Within PBEsol, CdHgZn<sub>2</sub>Se<sub>4</sub> in P3m1 ((0001) plane strained biaxially by +3%, remaining dimensions unchanged) (remark: doubtful: the gap is so narrow that the bands may be crossed or inverted) is found to have a calculated smallest direct gap of 0.034 eV.
Within HSEsol, GaAlN2 in P3m1 is found to have a calculated smallest direct gap of 4.188 eV.
Within GW (G₀W₀@PBE), Na<sub>4</sub>SSe in P4/mmm is found to have a calculated smallest direct gap of 3.911 eV.
zinc-blende SiC ((111) in-plane biaxial strain of +2%) was studied in GW (G₀W₀@LDA), where its calculated smallest direct gap equals 5.457 eV. When unstrained SiC (3C, F-43m) is measured, the smallest direct gap is 6.0 eV (298 K).
Within HSE06, PbI<sub>2</sub> in P4<sub>2</sub>/mnm is found to have a calculated smallest direct gap of 2.898 eV. Measurements on PbI2 (P-3m1) find a band gap of 2.3 eV.
Within HSE06, Hf<sub>2</sub>ZrTiO<sub>8</sub> in Cm (under 2 GPa) is found to have a calculated smallest direct gap of 4.670 eV.
wurtzite LiCl (+0.8% axial strain in the [0001] direction) was studied in PBE0, where its calculated smallest direct gap equals 8.044 eV. When unstrained LiCl (NaCl structure, Fm-3m) is measured, the band gap is 9.4 eV.
Within r2SCAN+rVV10, GaS in R-3m (+2.4% biaxial strain in the (0001) plane) is found to have a calculated smallest direct gap of 1.450 eV. When GaS (3-layer polytype, R-3m) is measured, the band gap is 2.55 eV (film, room-temperature photoluminescence).
Within PBE+D3(BJ), β-Ga<sub>2</sub>O<sub>3</sub> ((001) in-plane biaxial strain of +1.5%) is found to have a calculated smallest direct gap of 1.781 eV. When unstrained Ga2O3 (β, C2/m) is measured, the smallest direct gap is 4.9 eV (ARPES).
Zn3Te2S in Cmc21 was studied in PBEsol, where its calculated smallest direct gap equals 1.487 eV.
Within HSE06@PBE, MgCd<sub>3</sub>S<sub>4</sub> in Amm2 is found to have a calculated smallest direct gap of 2.367 eV.
Within HSE06@PBE, GaB<sub>3</sub>N<sub>3</sub>P in Pmm2 is found to have a calculated smallest direct gap of 2.512 eV.
A sheet of Bi4Sb2Se9 was studied in PBEsol, where its calculated smallest direct gap equals 0.754 eV.
Within LDA, 2H-AgInO<sub>2</sub> in P6<sub>3</sub>/mmc (remark: doubtful: the gap is so narrow that the bands may be crossed or inverted) is found to have a calculated smallest direct gap of 0.807 eV. In the lab, AgInO2 (3-layer polytype, R-3m) shows a smallest direct gap of 3.0 eV (powder, diffuse reflectance).
Zn<sub>2</sub>HfSnO<sub>6</sub> in R3 ((10-10) plane strained biaxially by +1.6%, remaining dimensions unchanged) was studied in HSE06@PBE, where its calculated smallest direct gap equals 4.119 eV.
KLaSTe in R3m was studied in HSE06, where its calculated smallest direct gap equals 2.983 eV.
Within PBE0, KSrHfBiO<sub>6</sub> in F-43m is found to have a calculated smallest direct gap of 3.860 eV.
Within PBEsol, MgAl4HfN6 in Cm is found to have a calculated smallest direct gap of 3.776 eV.
Sc<sub>2</sub>GaAlO<sub>6</sub> in P-6m2 was studied in HSE06, where its calculated smallest direct gap equals 5.164 eV.
Within HSE06@PBE, Ge<sub>3</sub>Si in P-4m2 is found to have a calculated smallest direct gap of 1.198 eV.
Within PBE0@PBE, Sn<sub>3</sub>MgO<sub>4</sub> in Amm2 ((001) in-plane biaxial strain of +1.6%) is found to have a calculated smallest direct gap of 3.570 eV.
Within HSE06@PBE, GeBi<sub>2</sub>Sb<sub>2</sub>Te<sub>7</sub> in P-3m1 (-3% axial strain in the [11-20] direction) (remark: doubtful: the step to a band edge, which was taken from another method's bands, may not hold here) is found to have a calculated smallest direct gap of 0.312 eV.
Within HSE06@PBE, PbFCl in F-43m (on the lattice of BaFCl) is found to have a calculated smallest direct gap of 5.090 eV. Experiment gives unstrained PbFCl (P4/nmm) an optical gap of 4.59 eV (single crystal, transmission edge).
Within PBEsol, TaNbO<sub>5</sub> in Pmn2<sub>1</sub> is found to have a calculated smallest direct gap of 2.720 eV.
BaZnSe<sub>2</sub> in P3m1 (under 2 GPa) was studied in PBE, where its calculated smallest direct gap equals 1.114 eV.
HfGeO<sub>4</sub> in Cmmm was studied in PBEsol, where its calculated smallest direct gap equals 1.428 eV.
ZnSnTe2 in P-6m2 was studied in HSE06@PBE, where its calculated smallest direct gap equals 0.678 eV.
Within PBE, Ge<sub>3</sub>Si<sub>3</sub>N<sub>8</sub> in C2 (shear strain of +1.5% between the [010] and [001] directions) is found to have a calculated smallest direct gap of 3.311 eV.
Cd<sub>6</sub>Hg<sub>2</sub>MgZnTe<sub>10</sub> in Pm was studied in PBE+D4, where its calculated smallest direct gap equals 0.238 eV.
Within HSE06, WZ InAs is found to have a calculated smallest direct gap of 0.183 eV. In the lab, InAs (wurtzite, P63mc) shows a band gap of 0.44 eV (nanostructure, 300 K, polarized photocurrent spectroscopy).
Within HSE06, tetragonal ZnF<sub>2</sub> is found to have a calculated smallest direct gap of 6.181 eV. In the lab, it shows a band gap of 7.0 eV.
rock-salt CaS in Fm-3m (+1% uniaxial strain along [001]) was studied in WC, where its calculated smallest direct gap equals 3.188 eV. In experiments on unstrained CaS (NaCl structure, Fm-3m), the smallest direct gap is 5.34 eV (2 K, at X).